Calculations on tetragonal Na2BaSiSe4 [#121] with r²SCAN yield a lattice constant a of 7.427 Å, a lattice constant c of 8.161 Å, a density of 3.890 g/cm³ and a mean distance to the nearest neighbour of 2.558 Å. Calculations on trigonal SiGe [#164] with r²SCAN yield a lattice constant a of 3.907 Å, a lattice constant c of 6.460 Å, a density of 3.917 g/cm³ and a mean distance to the nearest neighbour of 2.396 Å. With r²SCAN, we obtain for tetragonal Zr-Ag-Zn compound Zr3AgZn2 [#123] (+0.8% biaxial strain in the (001) plane) a lattice constant a of 3.310 Å, a lattice constant c of 10.40 Å, a density of 7.465 g/cm³, a mean distance to the nearest neighbour of 2.890 Å, a shortest distance from Ag to its first shell of neighbours of 2.986 Å and a longest distance from Ag to its first shell of neighbours of 3.510 Å. With r²SCAN, we obtain for orthorhombic BaCu2GeSe4 [#23] (+0.75% biaxial strain in the (001) plane) a lattice constant a of 6.577 Å, a lattice constant b of 7.724 Å, a lattice constant c of 8.308 Å, a density of 5.138 g/cm³, a mean distance to the nearest neighbour of 2.452 Å and a shortest distance from Ge to its first shell of neighbours of 2.384 Å. As measured, unstrained BaCu2GeSe4 (trigonal, P31) has a density of 5.451 g/cm³ (from X-ray cell). Calculations on solid hydrogen peroxide (HO) [#92] (at 4 GPa) with HSE06+D3 yield a lattice constant a of 3.834 Å, a lattice constant c of 7.378 Å, a density of 2.083 g/cm³, a mean distance to the nearest neighbour of 0.996 Å, a shortest distance from H to its first shell of neighbours of 0.996 Å and a longest distance from H to its first shell of neighbours of 0.996 Å. In experiments on HO (solid, P41212) at ambient pressure, the density is 1.6436 g/cm³ (273 K). In experiments on HO (tetragonal, P41212) at ambient pressure, a = 4.06, c = 8 Å. With HSE06, we obtain for tetragonal Be2SnSiAs4 [#82] (-0.8% biaxial strain in the (110) plane) a lattice constant a of 5.453 Å, a lattice constant c of 10.87 Å, a density of 4.774 g/cm³, a mean distance to the nearest neighbour of 2.300 Å, a shortest distance from Si to its first shell of neighbours of 2.368 Å and a longest distance from Si to its first shell of neighbours of 2.376 Å. Calculations on LaTeO3F [P-1] with r²SCAN yield a lattice constant a of 4.633 Å, a lattice constant b of 6.932 Å, a lattice constant c of 7.396 Å, a density of 4.729 g/cm³, a mean distance to the nearest neighbour of 2.027 Å and a shortest distance from Te to its first shell of neighbours of 1.847 Å. Calculations on tetragonal Ti-Ta-Zn compound Ti2TaZn [#123] with GGA-PBEsol yield a lattice constant a of 3.228 Å, a lattice constant c of 6.156 Å, a density of 8.855 g/cm³ and a mean distance to the nearest neighbour of 2.752 Å. With HSE06, we obtain for triclinic In4S2Te3Se [#1] (+2% biaxial strain in the (010) plane) a lattice constant a of 7.409 Å, a lattice constant b of 7.329 Å, a lattice constant c of 7.622 Å, a density of 4.804 g/cm³, a mean distance to the nearest neighbour of 2.559 Å and a shortest distance from Te to its first shell of neighbours of 2.813 Å. Calculations on trigonal Ga3AlN4 (gallium aluminum nitride) [#156] (+2.4% biaxial strain in the (0001) plane) with r²SCAN yield a lattice constant a of 3.243 Å, a lattice constant c of 10.17 Å, a density of 5.236 g/cm³, a mean distance to the nearest neighbour of 1.946 Å, a shortest distance from Al to its first shell of neighbours of 1.895 Å and a longest distance from Al to its first shell of neighbours of 1.948 Å. With r²SCAN, we obtain for orthorhombic BeCdSeTe [#25] (+0.5% uniaxial strain along [001]) a lattice constant a of 4.047 Å, a lattice constant b of 4.133 Å, a lattice constant c of 6.096 Å, a density of 5.341 g/cm³, a mean distance to the nearest neighbour of 2.448 Å and a shortest distance from Te to its first shell of neighbours of 2.468 Å. Calculations on orthorhombic Co2C (dicobalt carbide) [#58] (-1.5% biaxial strain in the (001) plane) with r²SCAN yield a lattice constant a of 4.255 Å, a lattice constant b of 4.257 Å, a lattice constant c of 2.890 Å, a density of 8.238 g/cm³, a mean distance to the nearest neighbour of 1.857 Å and a shortest distance from C to its first shell of neighbours of 1.857 Å. Measurements on Co2C (Pnnm) find a = 4.371, b = 4.447, c = 2.897 Å (diffraction, on the paper's own axes). Measurements on unstrained Co2C (Pnnm) find a density of 7.67 g/cm³ (X-ray density). With r²SCAN, we obtain for hexagonal Ru-Ni compound Ru5Ni [#187] (+3.6% uniaxial strain along [1-100]) a lattice constant a of 2.756 Å, a lattice constant c of 12.45 Å, a density of 11.71 g/cm³, a mean distance to the nearest neighbour of 2.584 Å, a shortest distance from Ru to its first shell of neighbours of 2.553 Å and a longest distance from Ru to its first shell of neighbours of 2.756 Å. Calculations on Pb2AlTaO6 [Fm-3m] (at 4.5 GPa) with HSE06 yield a lattice constant a of 7.780 Å, a density of 10.13 g/cm³, a mean distance to the nearest neighbour of 2.086 Å, a shortest distance from Pb to its first shell of neighbours of 2.751 Å, a longest distance from Pb to its first shell of neighbours of 2.751 Å and a change in volume of -2.206 %. With r²SCAN, we obtain for rhombohedral InAl3As2Sb2 [#160] a lattice constant a of 4.268 Å, a lattice constant c of 41.78 Å, a density of 4.452 g/cm³ and a mean distance to the nearest neighbour of 2.547 Å. Calculations on trigonal CaZn2As2 (calcium zinc arsenide) [#164] with GGA-PBEsol yield a lattice constant a of 4.125 Å, a lattice constant c of 6.914 Å, a density of 5.227 g/cm³, a mean distance to the nearest neighbour of 2.598 Å, a shortest distance from Zn to its first shell of neighbours of 2.504 Å and a longest distance from Zn to its first shell of neighbours of 2.583 Å. Experiment gives CaZn2As2 (P-3m1) a = 4.162, c = 7.01 Å (CaAl2Si2 type, X-ray diffraction) and a density of 5.06 g/cm³ (CaAl2Si2 type, X-ray density, X-ray diffraction).